Simulation summary

Crystal; Space group; Theory; Result; experiment
Pt4Cu3Zn; I4/mmm; r2SCAN meta-GGA; "plasma frequency ω_p 5.65 eV; root mean square (RMS) electron velocity on the Fermi surface 6.83 ×10⁵ m/s; product of resistivity and mean free path 11.5 ×10⁻¹⁶ Ω m²; lowest free-carrier plasma energy 5.34 eV; largest intraband plasma frequency 5.79 eV; ρ × λ (best axis) 10.5 ×10⁻¹⁶ Ω m²"; -
Rb3Cu2InF9; C2/m; r2SCAN+U; "plasma frequency ω_p 0.32 eV; root mean square (RMS) electron velocity on the Fermi surface 1.25 ×10⁵ m/s; product of resistivity and mean free path 752 ×10⁻¹⁶ Ω m²; lowest free-carrier plasma energy 0.18 eV; largest intraband plasma frequency 0.49 eV; ρ × λ (best axis) 374 ×10⁻¹⁶ Ω m²"; -
PtAg; P-6m2; r2SCAN meta-GGA; "plasma frequency ω_p 7.25 eV; root mean square (RMS) electron velocity on the Fermi surface 9.12 ×10⁵ m/s; product of resistivity and mean free path 8.61 ×10⁻¹⁶ Ω m²; lowest free-carrier plasma energy 5.78 eV; largest intraband plasma frequency 7.88 eV; ρ × λ (best axis) 7.27 ×10⁻¹⁶ Ω m²"; -
Ag5Au5Zn2; C2/m; r2SCAN meta-GGA; "plasma frequency ω_p 7.12 eV; root mean square (RMS) electron velocity on the Fermi surface 11.3 ×10⁵ m/s; product of resistivity and mean free path 11.5 ×10⁻¹⁶ Ω m²; lowest free-carrier plasma energy 6.86 eV; largest intraband plasma frequency 7.40 eV; ρ × λ (best axis) 10.8 ×10⁻¹⁶ Ω m²"; -
HfTaMn2Ir2Al2; P-4m2; r2SCAN meta-GGA; "plasma frequency ω_p 2.13 eV; root mean square (RMS) electron velocity on the Fermi surface 2.29 ×10⁵ m/s; product of resistivity and mean free path 26.3 ×10⁻¹⁶ Ω m²; lowest free-carrier plasma energy 2.01 eV; largest intraband plasma frequency 2.19 eV; ρ × λ (best axis) 25.7 ×10⁻¹⁶ Ω m²"; -
ScHf3Zr3; P63/m; r2SCAN meta-GGA; "plasma frequency ω_p 2.93 eV; root mean square (RMS) electron velocity on the Fermi surface 3.54 ×10⁵ m/s; product of resistivity and mean free path 21.5 ×10⁻¹⁶ Ω m²; lowest free-carrier plasma energy 2.77 eV; largest intraband plasma frequency 3.23 eV; ρ × λ (best axis) 17.4 ×10⁻¹⁶ Ω m²"; -
Y2ScRhAl3Ge2; Amm2; r2SCAN meta-GGA; "plasma frequency ω_p 2.68 eV; root mean square (RMS) electron velocity on the Fermi surface 4.32 ×10⁵ m/s; product of resistivity and mean free path 30.8 ×10⁻¹⁶ Ω m²; lowest free-carrier plasma energy 2.52 eV; largest intraband plasma frequency 2.96 eV; ρ × λ (best axis) 23.7 ×10⁻¹⁶ Ω m²"; -
RhZn2Ga; P6_3/mmc; r2SCAN meta-GGA; "plasma frequency ω_p 6.01 eV; root mean square (RMS) electron velocity on the Fermi surface 6.89 ×10⁵ m/s; product of resistivity and mean free path 10.3 ×10⁻¹⁶ Ω m²; lowest free-carrier plasma energy 4.69 eV; largest intraband plasma frequency 6.57 eV; ρ × λ (best axis) 8.97 ×10⁻¹⁶ Ω m²"; -
Sc3AuAl3Sn2; P-62m; r2SCAN meta-GGA; "plasma frequency ω_p 3.60 eV; root mean square (RMS) electron velocity on the Fermi surface 3.91 ×10⁵ m/s; product of resistivity and mean free path 15.8 ×10⁻¹⁶ Ω m²; lowest free-carrier plasma energy 2.68 eV; largest intraband plasma frequency 3.98 eV; ρ × λ (best axis) 13.2 ×10⁻¹⁶ Ω m²"; -
MgWIr2; P4/mmm; r2SCAN meta-GGA; "plasma frequency ω_p 6.78 eV; root mean square (RMS) electron velocity on the Fermi surface 7.68 ×10⁵ m/s; product of resistivity and mean free path 8.57 ×10⁻¹⁶ Ω m²; lowest free-carrier plasma energy 6.61 eV; largest intraband plasma frequency 7.10 eV; ρ × λ (best axis) 8.10 ×10⁻¹⁶ Ω m²"; -
TiCoNiPt; Pmmm; r2SCAN meta-GGA; "plasma frequency ω_p 3.18 eV; root mean square (RMS) electron velocity on the Fermi surface 4.12 ×10⁵ m/s; product of resistivity and mean free path 23.0 ×10⁻¹⁶ Ω m²; lowest free-carrier plasma energy 2.82 eV; largest intraband plasma frequency 3.61 eV; ρ × λ (best axis) 18.5 ×10⁻¹⁶ Ω m²"; -
La2Ga2Te; R-3m; r2SCAN+rVV10; "plasma frequency ω_p 2.14 eV; root mean square (RMS) electron velocity on the Fermi surface 4.30 ×10⁵ m/s; product of resistivity and mean free path 49.8 ×10⁻¹⁶ Ω m²; lowest free-carrier plasma energy 2.05 eV; largest intraband plasma frequency 2.33 eV; ρ × λ (best axis) 42.7 ×10⁻¹⁶ Ω m²"; -
ScTi4Fe5; P4/mmm; r2SCAN meta-GGA; "plasma frequency ω_p 4.00 eV; root mean square (RMS) electron velocity on the Fermi surface 6.14 ×10⁵ m/s; product of resistivity and mean free path 19.0 ×10⁻¹⁶ Ω m²; lowest free-carrier plasma energy 3.35 eV; largest intraband plasma frequency 4.29 eV; ρ × λ (best axis) 16.6 ×10⁻¹⁶ Ω m²"; -
Y2AgIn2; Amm2; r2SCAN meta-GGA; "plasma frequency ω_p 3.90 eV; root mean square (RMS) electron velocity on the Fermi surface 4.41 ×10⁵ m/s; product of resistivity and mean free path 15.6 ×10⁻¹⁶ Ω m²; lowest free-carrier plasma energy 3.40 eV; largest intraband plasma frequency 4.52 eV; ρ × λ (best axis) 12.2 ×10⁻¹⁶ Ω m²"; -
CrPd14Cu; P4/mmm; r2SCAN meta-GGA; "plasma frequency ω_p 4.72 eV; root mean square (RMS) electron velocity on the Fermi surface 3.03 ×10⁵ m/s; product of resistivity and mean free path 8.14 ×10⁻¹⁶ Ω m²; lowest free-carrier plasma energy 4.30 eV; largest intraband plasma frequency 4.92 eV; ρ × λ (best axis) 7.75 ×10⁻¹⁶ Ω m²"; -
Y6AlSb2; P-62m; r2SCAN+rVV10; "plasma frequency ω_p 1.63 eV; root mean square (RMS) electron velocity on the Fermi surface 1.96 ×10⁵ m/s; product of resistivity and mean free path 43.8 ×10⁻¹⁶ Ω m²; lowest free-carrier plasma energy 1.29 eV; largest intraband plasma frequency 2.15 eV; ρ × λ (best axis) 29.2 ×10⁻¹⁶ Ω m²"; -
ScZr2InB; P4/mmm; r2SCAN meta-GGA; "plasma frequency ω_p 2.87 eV; root mean square (RMS) electron velocity on the Fermi surface 3.59 ×10⁵ m/s; product of resistivity and mean free path 21.6 ×10⁻¹⁶ Ω m²"; -
Nb; Fddd; r2SCAN meta-GGA; "plasma frequency ω_p 7.75 eV; root mean square (RMS) electron velocity on the Fermi surface 6.29 ×10⁵ m/s; product of resistivity and mean free path 5.40 ×10⁻¹⁶ Ω m²; lowest free-carrier plasma energy 7.01 eV; largest intraband plasma frequency 8.79 eV; ρ × λ (best axis) 4.37 ×10⁻¹⁶ Ω m²"; Nb (Im-3m): plasma energy = 7.21 eV (from infrared Drude fit, optical), product of resistivity and mean free path = 3.7 10⁻¹⁶ Ω m² (the empirical constant of Goodman and Kuhn)
LiReO3; R3c; r2SCAN meta-GGA; "plasma frequency ω_p 2.36 eV; root mean square (RMS) electron velocity on the Fermi surface 2.20 ×10⁵ m/s; product of resistivity and mean free path 22.2 ×10⁻¹⁶ Ω m²; lowest free-carrier plasma energy 2.12 eV; largest intraband plasma frequency 2.77 eV; ρ × λ (best axis) 17.2 ×10⁻¹⁶ Ω m²"; -
Ag6ZnSb; P-1; r2SCAN meta-GGA; "plasma frequency ω_p 5.05 eV; root mean square (RMS) electron velocity on the Fermi surface 8.44 ×10⁵ m/s; product of resistivity and mean free path 17.5 ×10⁻¹⁶ Ω m²; lowest free-carrier plasma energy 4.20 eV; largest intraband plasma frequency 5.75 eV; ρ × λ (best axis) 13.7 ×10⁻¹⁶ Ω m²"; -
Mg3Zr5; Pmm2; r2SCAN meta-GGA; "plasma frequency ω_p 2.09 eV; root mean square (RMS) electron velocity on the Fermi surface 2.28 ×10⁵ m/s; product of resistivity and mean free path 28.0 ×10⁻¹⁶ Ω m²; lowest free-carrier plasma energy 1.21 eV; largest intraband plasma frequency 2.99 eV; ρ × λ (best axis) 15.1 ×10⁻¹⁶ Ω m²"; -
LaYMg14; Amm2; r2SCAN meta-GGA; "plasma frequency ω_p 3.71 eV; root mean square (RMS) electron velocity on the Fermi surface 4.91 ×10⁵ m/s; product of resistivity and mean free path 19.9 ×10⁻¹⁶ Ω m²; lowest free-carrier plasma energy 2.75 eV; largest intraband plasma frequency 4.55 eV; ρ × λ (best axis) 14.3 ×10⁻¹⁶ Ω m²"; -
Ti3VIr2; Pmmm; r2SCAN meta-GGA; "plasma frequency ω_p 4.00 eV; root mean square (RMS) electron velocity on the Fermi surface 3.86 ×10⁵ m/s; product of resistivity and mean free path 13.0 ×10⁻¹⁶ Ω m²; lowest free-carrier plasma energy 2.90 eV; largest intraband plasma frequency 5.24 eV; ρ × λ (best axis) 8.12 ×10⁻¹⁶ Ω m²"; -
Ca3Sc2Bi4; C2/m; r2SCAN+rVV10; "plasma frequency ω_p 0.78 eV; root mean square (RMS) electron velocity on the Fermi surface 2.40 ×10⁵ m/s; product of resistivity and mean free path 254 ×10⁻¹⁶ Ω m²; lowest free-carrier plasma energy 0.62 eV; largest intraband plasma frequency 0.96 eV; ρ × λ (best axis) 178 ×10⁻¹⁶ Ω m²"; -